trigonal CuO$_2$Zn in P3m1
functional: GGA-PBE
density ρ: 5.525 g/cm³
average distance from each atom to its closest neighbor: 1.982 Å
length of lattice vector a: 3.246 Å
c: 10.60 Å
⟨d$_{NN}$⟩ (Cu site, 4-fold coordination): 1.982 Å

cubic lanthanum aluminate, +0.8% (001) biaxial strain
functional: GGA-PBEsol
density ρ: 6.555 g/cm³
average distance from each atom to its closest neighbor: 2.044 Å
distance from oxygen to the closest atom in its first coordination shell: 1.875 Å
distance from O to its farthest first-shell neighbor: 1.901 Å
out-of-plane strain normal to (001): -0.567 %
experiment: unstrained LaAlO3 (perovskite, R-3c): density 6.532 g/cm³ (from unit-cell volume)

tetragonal MgO$_6$Sn$_5$ in P4mm
functional: rev-vdW-DF2
density ρ: 5.521 g/cm³
average distance from each atom to its closest neighbor: 2.179 Å
length of lattice vector a: 3.866 Å
⟨d$_{NN}$⟩ (Mg site, 4-fold coordination): 1.982 Å

monoclinic C$_5$GePb$_6$ in Cm
functional: GGA-PBE
density ρ: 9.027 g/cm³
average distance from each atom to its closest neighbor: 2.353 Å
length of lattice vector a: 17.18 Å
unit cell dimension b: 3.843 Å
c: 7.874 Å
conventional unit cell angle β: 103.2 degrees

Sn3Si5Ge8 in Cm, Cm order with 46% unlike pairs
functional: GGA-PBE
density ρ: 4.510 g/cm³
average distance from each atom to its closest neighbor: 2.470 Å
length of lattice vector a: 13.69 Å
unit cell dimension b: 4.122 Å
c: 14.29 Å
conventional unit cell angle β: 100.0 degrees

cubic MoTiV$_4$ in F$\bar{4}$3m, [001] axis strained uniaxially by -0.8%
functional: GGA-PBEsol
density ρ: 6.859 g/cm³
average distance from each atom to its closest neighbor: 2.592 Å
distance from vanadium to the closest atom in its first coordination shell: 2.454 Å
distance from V to its farthest first-shell neighbor: 2.475 Å
mean lateral strain ε$_{lat}$: 0.335 %

monoclinic ordered Mg$_{0.25}$Cd$_{0.25}$Zn$_{0.5}$Te in Pm
functional: GGA-PBE
density ρ: 4.997 g/cm³
average distance from each atom to its closest neighbor: 2.714 Å
length of lattice vector a: 6.362 Å
unit cell dimension b: 4.493 Å
c: 9.044 Å
conventional unit cell angle β: 90.03 degrees

bismuth-IV
functional: GGA-PBE
density ρ: 10.64 g/cm³
average distance from each atom to its closest neighbor: 3.322 Å
length of lattice vector a: 11.56 Å
unit cell dimension b: 6.800 Å
c: 6.635 Å
shortest interatomic distance involving Bi: 3.297 Å
experiment: Bi (Cmce): a = 4.53, c = 4.87 Å (film, 1 layer, 295 K, STM, on the paper's own axes); Bi (phase not stated): density 9.8 g/cm³ (solid phase)

CsCl-type CoFe
functional: r²SCAN
density ρ: 8.341 g/cm³
average distance from each atom to its closest neighbor: 2.458 Å
length of lattice vector a: 2.838 Å
⟨d$_{NN}$⟩ (Co site, 8-fold coordination): 2.458 Å
experiment: density 8.23 g/cm³ (wairauite, calculated from X-ray cell), a = 2.856 Å

orthorhombic Ge$_2$TiV in Immm
functional: GGA-PBE
density ρ: 6.596 g/cm³
average distance from each atom to its closest neighbor: 2.577 Å
length of lattice vector a: 3.550 Å
unit cell dimension b: 4.605 Å
c: 7.517 Å
⟨d$_{NN}$⟩ (V site, 12-fold coordination): 2.821 Å

Pb6ZnSe7 in R-3m
functional: GGA-PBEsol
density ρ: 8.236 g/cm³
average distance from each atom to its closest neighbor: 2.973 Å
length of lattice vector a: 4.227 Å
c: 72.77 Å
⟨d$_{NN}$⟩ (Se site, 6-fold coordination): 2.997 Å

TaRuN2 in P-6
functional: GGA-PBEsol
density ρ: 11.82 g/cm³
average distance from each atom to its closest neighbor: 2.018 Å
length of lattice vector a: 5.088 Å
c: 5.827 Å
mean distance between the Ru site and its first-shell neighbors: 2.125 Å

tetragonal ordered Hf$_{0.25}$Zr$_{0.25}$Ti$_{0.5}$O$_2$ in I$\bar{4}$m2
functional: GGA-PBEsol
density ρ: 5.665 g/cm³
average distance from each atom to its closest neighbor: 1.844 Å
length of lattice vector a: 6.756 Å
c: 6.338 Å
⟨d$_{NN}$⟩ (Ti site, 4-fold coordination): 1.793 Å

rhombohedral S$_8$Sn$_3$Zr in R$\bar{3}$m
functional: GGA-PBE
density ρ: 3.977 g/cm³
average distance from each atom to its closest neighbor: 2.600 Å
length of lattice vector a: 7.470 Å
c: 18.25 Å
⟨d$_{NN}$⟩ (Zr site, 6-fold coordination): 2.601 Å

tetragonal K$_3$NbO$_8$ in I$\bar{4}$2m
functional: r²SCAN
density ρ: 3.119 g/cm³
average distance from each atom to its closest neighbor: 1.831 Å
length of lattice vector a: 6.815 Å
c: 7.752 Å
mean distance between the K site and its first-shell neighbors: 2.916 Å
experiment: a = 6.79, c = 7.88 Å (K3CrO8 type)

rhombohedral yttrium oxide (Y$_2$O$_3$) in R$\bar{3}$c
functional: GGA-PBE
density ρ: 5.078 g/cm³
average distance from each atom to its closest neighbor: 2.244 Å
length of lattice vector a: 5.804 Å
c: 15.19 Å
⟨d$_{NN}$⟩ (Y site, 6-fold coordination): 2.305 Å
experiment: Y2O3 (Ia-3): density 5.055 g/cm³ (single crystal, 207 K)

orthorhombic N$_3$TiVW in Imm2
functional: r²SCAN
density ρ: 9.454 g/cm³
average distance from each atom to its closest neighbor: 2.064 Å
length of lattice vector a: 2.962 Å
unit cell dimension b: 4.205 Å
c: 9.157 Å
⟨d$_{NN}$⟩ (W site, 6-fold coordination): 2.151 Å

trigonal BaBeS$_2$ in P3m1
functional: GGA-PBEsol
density ρ: 3.478 g/cm³
average distance from each atom to its closest neighbor: 2.329 Å
length of lattice vector a: 3.965 Å
c: 7.378 Å
mean distance between the S site and its first-shell neighbors: 2.288 Å

zinc-blende GaAs in F-43m
functional: LDA
density ρ: 5.433 g/cm³
average distance from each atom to its closest neighbor: 2.431 Å
length of lattice vector a: 5.613 Å
⟨d$_{NN}$⟩ (As site, 4-fold coordination): 2.431 Å
experiment: density 5.3 g/cm³ (zincblende, 300 K), a = 5.65 Å (300 K)

hexagonal ordered AlSe$_{0.5}$S$_{0.5}$ in P$\bar{6}$m2
functional: PBE+D3(BJ)
density ρ: 2.986 g/cm³
average distance from each atom to its closest neighbor: 2.385 Å
length of lattice vector a: 3.640 Å
⟨d$_{NN}$⟩ (Al site, 4-fold coordination): 2.431 Å

rhombohedral thallium metavanadate (TlVO$_3$) in R3m
functional: GGA-PBE
density ρ: 7.099 g/cm³
average distance from each atom to its closest neighbor: 1.917 Å
length of lattice vector a: 5.785 Å
c: 7.345 Å
⟨d$_{NN}$⟩ (V site, 6-fold coordination): 2.102 Å
experiment: TlVO3 (Pbcm): density 6.09 g/cm³ (290 K)

hexagonal As$_2$CCa$_3$V in P$\bar{6}$m2
functional: GGA-PBEsol
density ρ: 3.664 g/cm³
average distance from each atom to its closest neighbor: 2.563 Å
length of lattice vector a: 3.686 Å
c: 12.83 Å
⟨d$_{NN}$⟩ (V site, 3-fold coordination): 2.128 Å

hexagonal C$_2$NbV in P$\bar{6}$
functional: r²SCAN
density ρ: 6.380 g/cm³
average distance from each atom to its closest neighbor: 2.064 Å
length of lattice vector a: 5.081 Å
c: 5.863 Å
mean distance between the V site and its first-shell neighbors: 2.054 Å

trigonal Ce$_2$LuO$_6$Sc in P3m1
functional: GGA-PBE
density ρ: 7.045 g/cm³
average distance from each atom to its closest neighbor: 2.235 Å
length of lattice vector a: 3.700 Å
c: 11.86 Å
mean distance between the Ce site and its first-shell neighbors: 2.426 Å